First-principles data

Within DFT (PBEsol), InGaScAlO6 in R3 is found to have a m_e* of 0.35 m₀. Within DFT (PBEsol), YSc₂GaN₄ in #119 is found to have a m_e* of 0.25 m₀. HFeO₂ in #2 was studied in DFT (PBEsol), where its m_e* equals 4.73 m₀. Within DFT (r2SCAN), beta-LuBO₃ (ε_biax = +1% in the (0001) plane) is found to have a m_e* of 0.45 m₀. Within DFT (PBE), Li2PtH4 in I4/mmm is found to have a m_e* of 0.35 m₀. NaH₂AlCO₅ in #74 (under uniaxial strain of -2% in the [001] direction) was studied in DFT (PBEsol) (remark: doubtful), where its m_e* equals 1.70 m₀. LaYAl₂O₆ in #121 was studied in BLYP, where its m_e* equals 0.68 m₀. Within AM05, beta-quartz SiO₂ (under uniaxial strain of +1.5% in the [11̄00] direction) is found to have a m_e* of 0.53 m₀. Measurements on SiO2 (amorphous) find an electron mass of 0.5 m_e (film, tunnelling effective mass, thermally grown thin oxide, Fowler-Nordheim tunnelling). SrCaAlTaO₆ in #216 was studied in DFT (PBEsol), where its m_e* equals 0.75 m₀. Y2InGaO6 in P-6m2 (on the lattice of Sc2InGaO6) was studied in DFT (r2SCAN), where its m_e* equals 0.45 m₀. Within DFT (r2SCAN), pyrargyrite Ag₃SbS₃ (under an applied pressure of 2 GPa) is found to have a m_e* of 0.42 m₀. Within DFT (PBEsol), Li₂Cu₂NCl in #71 (ε_biax = +0.5% in the (010) plane) (remark: doubtful) is found to have a m_e* of 0.43 m₀. Within DFT (PBE), Y2GeO5 in C2/c (+1.6% biaxial strain in the (001) plane) is found to have a m_e* of 0.46 m₀. Within DFT (r2SCAN), Cs₄ZnHgCl₈ in #6 is found to have a m_e* of 0.92 m₀. Within DFT (PBE), CuInS₂ in #194 is found to have a m_e* of 0.20 m₀. Experiment gives CuInS2 (I-42d) an electron mass of 0.16 m_e. Si2N2O in Cmc21 was studied in SCAN, where its m_e* equals 0.45 m₀. Within DFT (PBE), GaScAl2O6 in R3 (-1.6% biaxial strain in the (11-20) plane) is found to have a m_e* of 0.46 m₀. Ba₂ZrPbO₆ in #123 (under biaxial strain of +1% in the (110) plane, other dimensions fixed) was studied in DFT (PBE), where its m_e* equals 0.29 m₀. Within DFT (PBE), Cd₂MgSe₃ in #156 (under uniaxial strain of +1.5% in the [11̄00] direction) is found to have a m_e* of 0.10 m₀. Within PBE+D3(BJ), Li7AgO4 in P-43m (on the lattice of NaLi7O4) is found to have a m_e* of 0.56 m₀. Al₂BP₃ in #156 was studied in DFT (LDA), where its m_e* equals 0.36 m₀. InSc2AlS6 in R3 was studied in DFT (PBEsol), where its m_e* equals 0.67 m₀. AsI₃ in #148 (under uniaxial strain of +1% in the [11̄00] direction) was studied in DFT (LDA), where its m_e* equals 0.69 m₀. Li₂SbNbO₆ in #83 was studied in DFT (PBEsol), where its m_e* equals 0.35 m₀.